Crystal & Symmetry & Case & experiment & Method & Volume [Å³/atom] \\
\hline
Bi₂Al₃₁Sb₁₅As₁₆ & P1, No. 1 & - & - & HSEsol & 25.8 \\
YKCs₂H₆ & R3̄m, No. 166 & - & - & DFT (r2SCAN) & 23.6 \\
AlFe₅Zr₃ & C2/m, No. 12 & - & - & DFT (r2SCAN) & 15.2 \\
SnRh₂Ca & Fm3̄m, No. 225 & - & - & DFT (r2SCAN) & 17.5 \\
TlPt₃Pd₅SrSi₈ & Pm, No. 6 & - & - & DFT (r2SCAN) & 17.9 \\
PtPd₂Er₆ & P6̄2m, No. 189 & - & - & BEEF-vdW & 24.9 \\
ordered GeTe₀.₈S₀.₂ & Imm2, No. 44 & - & - & r²SCAN+rVV10 & 25.8 \\
Ca2CdO3 & C2/m & - & - & DFT (r2SCAN) & 13.5 \\
Cr₃Gd₂O₁₂ & C2/c, No. 15 & - & - & DFT (r2SCAN) & 13.1 \\
ordered Ac₂Te₀.₅Se₀.₅S₂ & P3̄m1, No. 164 & - & - & r²SCAN+rVV10 & 31.8 \\
IrSc₄BiSb₄I₃₀ & P1, No. 1 & - & - & r²SCAN+rVV10 & 39.9 \\
Rh₆GeAs₃ & P6̄m2, No. 187 & - & - & DFT (PBEsol) & 16.1 \\
Al₃Nd₇LiNaO₁₆ & Cm, No. 8 & - & - & DFT (r2SCAN) & 12.1 \\
Na₂SrGeSb₂P₆O₂₄ & C2/c, No. 15 & - & - & DFT (r2SCAN) & 12.5 \\
Sn₅Bi₂O₁₃ & P1̄, No. 2 & - & - & r²SCAN+rVV10 & 13.9 \\
Zn2PtRu3O12 & Cmmm & - & - & DFT (r2SCAN) & 10.7 \\
BaCu₂O₅As & P2₁2₁2₁, No. 19 & - & - & DFT (r2SCAN) & 14.3 \\
AlScBeO₄ & Pnma, No. 62 & - & - & DFT (r2SCAN) & 9.3 \\
GaPtFe₂ & F4̄3m, No. 216 & - & - & DFT (r2SCAN) & 13.3 \\
Cu₂CaBa₂Si₂ & P3̄m1, No. 164 & - & - & r²SCAN+rVV10 & 27.7 \\
WSc₄Lu₂N₈ & C2/m, No. 12 & - & - & DFT-LDA & 11.8 \\
Mo₂Tl₃CsO₈ & P3̄m1, No. 164 & - & - & r²SCAN+rVV10 & 20.2 \\
Na₂Cd₃P₂O₈F₂ & P2₁/c, No. 14 & without spin polarization & - & r²SCAN+rVV10 & 13.4 \\
CuCsS & Cmcm, No. 63 & - & - & rev-vdW-DF2 & 31.1 \\
SnCdS₂ & R3̄m, No. 166 & - & - & r²SCAN+rVV10 & 22.2 \\
CuBiS & Pnma, No. 62 & - & - & DFT (r2SCAN) & 23.9 \\
Ga₇Zn₃Co₄ & P6₃/mmc, No. 194 & - & - & r²SCAN+rVV10 & 13.4 \\
CdCl₂ & P3̄m1, No. 164 & - & CdCl2 (R-3m): volume = 24.94 Å³/atom (diffraction) & HSE06+D3 & 24.3 \\
Mo₁₄KSb₄ & P4/mmm, No. 123 & - & - & DFT (r2SCAN) & 19.9 \\
CuKS & Cmcm, No. 63 & - & - & r²SCAN+rVV10 & 26.4 \\
SnNaN & R3m, No. 160 & - & SnNaN (P63mc): volume = 17.44 Å³/atom (220 K, diffraction) & HSE06+D3 & 16.5 \\
Bi₃SrTe₄ & Pm3̄m, No. 221 & - & - & r²SCAN+rVV10 & 34.2 \\